## Hf4 N3 Si1 in No. 194
r²SCAN results
average volume per atom: 13.2 Å3/atom

## forsterite (Mg2SiO4)
r²SCAN results
average volume per atom: 10.3 Å3/atom
measured: volume 10.37 Å³/atom (295 K, diffraction)

## Ga1 N3 O6 in No. 167
r²SCAN results
average volume per atom: 17.2 Å3/atom

## As4 Na1 Si10 in No. 12
r²SCAN results
average volume per atom: 22.6 Å3/atom

## LaRe3O12 in P63/m
r2SCAN+rVV10 results
average volume per atom: 16.4 Å3/atom

## Ba5 Fe4 O12 Sr1 in No. 65
r2SCAN+U results
average volume per atom: 15.3 Å3/atom

## Tl23Cu8RuBr48 in P-1
r2SCAN+U+rVV10 results
average volume per atom: 29.2 Å3/atom

## BaLa2SnOS in P4/nmm
r2SCAN+rVV10 results
average volume per atom: 28.7 Å3/atom

## C3 In1 K5 N6 in No. 1
r2SCAN+rVV10 results
average volume per atom: 17.9 Å3/atom

## Sc3Hf4N8 in R-3m
r²SCAN results
average volume per atom: 11.8 Å3/atom

## 4H-InN
r²SCAN results
average volume per atom: 15.6 Å3/atom

## Tb3Co2Ge3 in Cmcm
r²SCAN results
average volume per atom: 19.2 Å3/atom

## monoclinic Ag3VO4
r2SCAN+rVV10 results
average volume per atom: 14.1 Å3/atom
measured: volume 14.58 Å³/atom (100 K, diffraction)

## B2 Fe1 in No. 166
r²SCAN results
average volume per atom: 7.8 Å3/atom
measured: B2 Fe1 (P6/mmm): volume 8.12 Å³/atom (diffraction)

## ThPd2Ge2 in I4/mmm
r²SCAN results
average volume per atom: 18.9 Å3/atom

## LaAlN2 in P3121
r2SCAN+rVV10 results
average volume per atom: 14.5 Å3/atom

## Ca3 Sr1 in No. 221
PBEsol results
average volume per atom: 43.2 Å3/atom

## Dy1 In3 O6 in No. 54
r²SCAN results
average volume per atom: 13.6 Å3/atom

## In2 P2 Pb1 in No. 194
r2SCAN+rVV10 results
average volume per atom: 25.6 Å3/atom

## Cu1 O4 Tc1 in No. 14
r²SCAN results
average volume per atom: 10.6 Å3/atom

## Ca23 O48 Po1 W7 Zr1 in No. 2
r2SCANh results
average volume per atom: 12.9 Å3/atom

## As1 Os1 Se1 in No. 14
r2SCAN+rVV10 results
average volume per atom: 17.7 Å3/atom

## Se1 Zr1 in No. 129
r²SCAN results
average volume per atom: 20.9 Å3/atom

## Be3 N4 W1 in No. 186
r²SCAN results
average volume per atom: 8.9 Å3/atom